Formula, Symmetry, Case, Method, Volume [Å³/atom], experimental value
triclinic YGaAlN3, P1, -, PET-OMAD-S (machine-learned potential), 12.7, -
CsCl-type YZn, -, -, GGA-PBE, 22.8, volume 22.90 Å³/atom (diffraction)
fcc Mo, -, -, GGA-PBEsol, 15.7, Mo (Im-3m): volume 15.58 Å³/atom (diffraction)
tetragonal HfNbC2, P4/mmm, under biaxial strain of +3% in the (001) plane, PET-OMat-S (machine-learned potential), 12.5, -
cubic RuSi2, Fm-3m, -, GGA-PBEsol, 14.9, -
tetragonal CoAl6, I4/mmm, -, PET-OMat-S (machine-learned potential), 15.1, -
tetragonal Hf2Ni2Sn, P4/mbm, uniaxial strain ε = +1.5% along [100], PET-MAD-S 1.6 (machine-learned potential), 16.7, -
ThCr2Si2-type LaNi2As2, -, -, GGA-PBE, 17.8, -